PBEsol gives HfSnSi2O8 in Immm, No. 71 a lattice constant a of 5.879 Å, a lattice constant b of 6.333 Å, a lattice constant c of 6.467 Å, a density of 6.639 g/cm³ and a mean distance to the nearest neighbour of 1.843 Å. PBEsol gives GdLuO3 in P3m1, No. 156 a volume of 13.0 Å³/atom. HSE06@PBE predicts that GeC5 in P3m1, No. 156 has a calculated band gap of 1.94 eV. PBEsol predicts that TiTaO4 in Cmc21 (at 5 GPa) has a density of states within about 0.4 eV of the Fermi level of 0.395 states/eV per atom, a spin polarisation near the Fermi level of 60.10 % and a largest spin moment on one atom of 0.809 μB. r2SCAN gives cubic perovskite CsCdF3 in Pm-3m, No. 221 (+2% uniaxial deformation along [110]) (remark: without LO-TO splitting) a top optical phonon of 393 cm-1. PET-OMat-S (machine-learned potential) predicts that FeCo3B4 in Pm, No. 6 (remark: without LO-TO splitting) has a top optical phonon of 707 cm-1. PET-MAD-S 1.6 (machine-learned potential) gives ordered Mg0.5Hg0.5S in R3m, No. 160 (-0.8% uniaxial deformation along [11-20]) (remark: without LO-TO splitting) a top optical phonon of 333 cm-1. LDA predicts that Mg6HgSn in P4/mmm, No. 123 (remark: doubtful: it includes the strain energy of another functional's geometry) has an energy of formation of -0.17 eV/atom. r²SCAN+rVV10 gives CoNi2Si6 in P-3m1, No. 164 ((0001) in-plane biaxial strain of -4.5%, no out-of-plane cell relaxation) a density of states within about 0.2 eV of the Fermi level of 0.104 states/eV per atom, an energy relative to the unstrained cell of 84.28 meV/atom and a mean in-plane stress, positive in tension of -26.70 GPa. LDA predicts that a sheet of ReTe2 has a lowest optical phonon at the zone centre (negative if imaginary) of 124.0 cm⁻¹. LDA predicts that ordered Zr0.75Ti0.25N in I4/mmm, No. 139 (remark: doubtful: it includes the strain energy of another functional's geometry) has an energy relative to the P4/mmm order of 2.975 meV/atom. rev-vdW-DF2 gives CuSe in P4/nmm, No. 129 (remark: doubtful: it includes the strain energy of another functional's geometry) an energy relative to the P63/mmc structure of 32.08 meV/atom. HSE06@PBE predicts that B5N2P3 in Imm2 (+3% biaxial strain in the (010) plane) has a calculated smallest direct gap of 1.659 eV. PBEsol predicts that RhCo in R-3m, No. 166 (at 8 gigapascals) has a volume of 11.9 Å³/atom. r2SCAN gives ZrSe2 in I4_1/amd, No. 141 a volume of 27.0 Å³/atom. PBE predicts that SnO2 in Fd-3m has a volume of 30.5 Å³/atom. Experimentally, SnO2 (P42/mnm) has a volume of 11.91 Å³/atom (diffraction). PET-OMat-S (machine-learned potential) predicts that TiTaW2 in Cmm2, No. 35 has an energy of formation of -0.01 eV/atom. PBE+U gives LaMnO3 in Pnma a lattice constant a of 5.891 Å, a lattice constant b of 7.764 Å and a lattice constant c of 5.574 Å. As measured, it has a = 5.735, c = 5.527 Å (orthorhombic perovskite O' (orbital ordered), powder, 300 K, Pnma setting, joint neutron and X-ray Rietveld refinement, on the paper's own axes). r2SCAN predicts that ordered Ga0.5Al0.5P0.25Sb0.75 in Pm, No. 6 (remark: without LO-TO splitting) has a top optical phonon of 401 cm-1. PBEsol predicts that Mn2CuAl in Pmmm, No. 47 (+2.25% [010]/[100] shear strain) has a density of states within about 0.2 eV of the Fermi level of 0.805 states/eV per atom, a mean Fermi velocity of 3.136 10⁵ m/s, a spin polarisation near the Fermi level of -36.03 %, a largest spin moment on one atom of 2.625 μB and an energy relative to the unstrained cell of 2.497 meV/atom. LDA predicts that MoSSe in P3m1, No. 156 (under biaxial strain of -0.75% in the (0001) plane) has a mean electron mass of 0.53 m_e. rev-vdW-DF2 predicts that rock-salt VC in Fm-3m (+2% biaxial strain in the (001) plane) has a density of states within about 0.2 eV of the Fermi level of 0.591 states/eV per atom, a mean Fermi velocity of 4.511 10⁵ m/s, an energy relative to the unstrained cell of 15.59 meV/atom and a mean in-plane stress, positive in tension of 13.31 GPa. PBE predicts that Al5Co2MnPtNi in Pm, No. 6 has a density of states within about 0.2 eV of the Fermi level of 0.493 states/eV per atom, a spin polarisation near the Fermi level of -10.19 % and a largest spin moment on one atom of 1.168 μB. revPBE predicts that CoAg in P-6m2, No. 187 (spin polarisation off) (remark: doubtful: it includes the strain energy of another functional's geometry) has an energy relative to the ferromagnetic start of 426.3 meV per Co atom.